{"compound": "WTaTe", "space_group": "P4/nmm", "method": "GGA-PBE", "ΔEf [eV per atom]": -0.04}
{"compound": "CuSe2Cl", "space_group": "P21/c", "measured": "band gap = 1.45 eV", "method": "HSE", "computed energy gap [eV]": 1.57}
{"compound": "LiMn2N2", "space_group": "R-3m", "method": "r²SCAN", "average volume per atom [A^3/atom]": 9.8}
{"compound": "CrCuLiF6", "space_group": "C2", "method": "r2SCAN+U", "ΔEf [eV per atom]": -2.67}
{"compound": "MnCuKSe2", "space_group": "Cccm", "method": "GGA-PBE", "maximum magnetic moment on an individual atom [Bohr magnetons]": 3.70, "magnetic polarization J [T]": 0.00, "lowest energy among non-FM spin configurations, referenced to FM [meV per magnetic atom]": -382}
{"compound": "hexagonal LaBr3", "space_group": "P63/m", "measured": "optical gap = 5.4 eV (10 K, synchrotron luminescence excitation spectra)", "method": "HSE", "computed smallest valence-to-conduction band separation at the same k-point [eV]": 4.65}
{"compound": "ZnErF5", "space_group": "Immm", "method": "r²SCAN", "average volume per atom [A^3/atom]": 11.5}
{"compound": "NaLi2AlF6", "space_group": "I41/acd", "method": "PBE0", "average volume per atom [A^3/atom]": 11.1}